Simulation summary

When Ta₄Nb₃W [P4/mmm] is calculated with r2SCAN meta-GGA, the volume is 17.7 Å³/atom.
We ran r²SCAN+rVV10 on TiBi₄ [P4/mcc] and found that its volume is 29.2 Å³/atom.
When Hf₄Co₄Ge₇ [I4/mmm] is calculated with r2SCAN meta-GGA, the volume is 14.8 Å³/atom.
When AlGeSe₃ [R-3] is calculated with r²SCAN+D4, the volume is 23.3 Å³/atom.
When Ca₅P₈ [C2/m] is calculated with r2SCAN meta-GGA, the volume is 22.5 Å³/atom.
When CaIn₂S₄ [Imma] is calculated with r2SCAN meta-GGA, the volume is 24.2 Å³/atom. When CaIn2S4 (Fd-3m) is measured, the volume is 22.33 Å³/atom (diffraction).
We ran r2SCAN meta-GGA on Hf₂Zn₃ [Cmcm] and found that its volume is 17.2 Å³/atom.
We ran HSE06 hybrid DFT on Pb2ScSbO6 [Imm2] and found that its volume is 13.5 Å³/atom.
When Ti₅P₃ [P6₃/mcm] is calculated with r2SCAN meta-GGA, the volume is 14.4 Å³/atom.
When HoAu₂Zn₉ [I4₁/amd] is calculated with r2SCAN meta-GGA, the volume is 16.0 Å³/atom.
When Ba₂Zr₃ReF₂₀ [P1] is calculated with r2SCAN meta-GGA, the volume is 15.4 Å³/atom.
When Zn₁₂Ti₂₃SiO₆₀ [Cm] (NM calculation) is calculated with r2SCAN meta-GGA, the volume is 13.1 Å³/atom.